Calculated properties

crystal	symmetry	case	expt.	theory	result
rhombohedral Zn3InGaO6	R3m, #160	-	Zn3InGaO6 (R-3m): electron mass 0.2 m_e (Seebeck coefficient against carrier density)	SCAN	electron effective mass 0.17 m_e
rhombohedral Ag2I3	R-3c, #167	-	-	PBEsol	density of states within about 0.2 eV of the Fermi level 1.008 states/eV per atom; elastic constant C11 40.15 GPa; elastic constant C12 39.94 GPa; elastic constant C13 33.78 GPa; elastic constant C33 41.46 GPa; elastic constant C44 -1.48 GPa
cubic BaWO3	Pm-3m, #221	-	-	MS2	formation energy -2.49 eV/atom
NaBrF2	R-3m	-	-	HSE06@PBE	theoretical band gap 4.28 eV
tetragonal Hf3BC2	I4/mmm, #139	at 4 GPa	-	PET-OMAD-S (machine-learned potential)	volume 12.5 Å³/atom
cubic LuAuAl	F-43m, #216	-	-	PBE	formation energy -0.59 eV/atom
rhombohedral Cd2In3GaO8	R-3m, #166	under biaxial strain of -1.6% in the (0001) plane	-	PBE	volume 13.5 Å³/atom
tetragonal ZrOS	P4/nmm, #129	under biaxial strain of +1.5% in the (001) plane	-	LDA	hole mass (harmonic mean over directions) 0.426 m_e; energy relative to the unstrained cell 6.560 meV/atom; mean in-plane stress, positive in tension 5.187 GPa
Mo2WO9	P-3m1	-	-	PET-OMat-S (machine-learned potential)	volume 14.0 Å³/atom
orthorhombic MgGeN2	Pna21, #33	under biaxial strain of -1.5% in the (001) plane	-	PET-OMat-S (machine-learned potential)	volume 11.8 Å³/atom
rhombohedral Fe2Ni5	R-3m, #166	-	-	EAM (force field)	lowest optical phonon at the zone centre (negative if imaginary) 58.09 cm⁻¹
InScSe3	-	sheet	-	HSEsol	theoretical smallest direct gap 2.833 eV